With SevenNet-0 (machine-learned potential), we obtain for Cu2 Ni1 Sn1 [Pmmn, no. 59] a volume of 14 Å^3/atom. In experiments on Cu2 Ni1 Sn1 (Fm-3m), the volume is 13.26 Å³/atom (diffraction).
Calculations on Re2Cr [P-3m1] (+2.4% biaxial strain in the (10-10) plane) with LDA yield a volume of 14 Å^3/atom.
With r2SCAN, we obtain for Al10 Cu1 Ta1 [R-3, no. 148] a volume of 16 Å^3/atom.
With PBE, we obtain for TlI-type silver monochloride a volume of 21 Å^3/atom. When AgCl (Fm-3m) is measured, the volume is 21.33 Å³/atom (diffraction).
Calculations on PtSn4 [Ccce] (+0.5% biaxial strain in the (001) plane) with PET-OMat-S (machine-learned potential) yield a volume of 25 Å^3/atom. When unstrained PtSn4 (Ccce) is measured, the volume is 23.39 Å³/atom (diffraction).
With MACE-MPA-0 (machine-learned potential), we obtain for Ba2 O9 Sr1 Ti3 [Pm, no. 6] a volume of 13 Å^3/atom.
With PBE, we obtain for Ge2 Pd1 Pt3 Si2 [Pm, no. 6] a volume of 16 Å^3/atom.
Calculations on Si2 Ta1 Ti1 [Pmm2, no. 25] with PBEsol yield a volume of 15 Å^3/atom.
Calculations on S1 Se1 Ti2 [Pmm2, no. 25] (biaxially strained by +1.2% in the (010) plane) with SevenNet-l3i5 (machine-learned potential) yield a volume of 17 Å^3/atom.
With MACE-MPA-0 (machine-learned potential), we obtain for Sc6InN7 [R-3m] (+3% biaxial strain in the (0001) plane) a volume of 12 Å^3/atom.
Calculations on palladium diantimonide (PdSb2) [C2/c, no. 15] with PBEsol yield a volume of 25 Å^3/atom. Experimentally, PdSb2 (Pa-3) has a volume of 22.45 Å³/atom (diffraction).
With PET-MAD-S 1.6 (machine-learned potential), we obtain for C1 In1 Sc1 Ta1 [P3m1, no. 156] (P3m1-type order, 17% pairs of dissimilar atoms) a volume of 17 Å^3/atom.